Calculated properties

wolframite-type NiWO$_4$ by r2SCAN+U → spin moment of Ni 1.71 μB [observed: ordered moment 2.25 μB (for Ni, by neutron diffraction, on a single crystal)]
ilmenite NiTiO$_3$ by HSEsol → spin moment of Ni 1.69 μB [observed: ordered moment 2.3 μB (for Ni, neutron diffraction)]
Heusler Ni$_2$MnSn (Fm-3m, #225) by r2SCAN+rVV10 → spin moment of Ni 0.29 μB, spin moment of Mn 3.82 μB
TaNi3 (P21/m) by r2SCAN+D3 → spin moment of Ni 0.00 μB
rutile NiF$_2$ (P4$_2$/mnm, #136) by r2SCAN0 → spin moment of Ni 1.78 μB [observed: ordered moment 2 μB (tetragonal, for Ni, 23 K)]
NiSO$_4$ (Cmcm, #63) by HSEsol → spin moment of Ni 1.73 μB [observed: ordered moment 2.1 μB (CrVO4 type, for Ni, neutron diffraction)]
NiSO$_4$·H$_2$O (C2/c, #15) by revPBE → spin moment of Ni 1.61 μB
Heusler Ni2TiGa (Fm-3m) by revPBE → spin moment of Ni 0.00 μB, spin moment of Ti 0.00 μB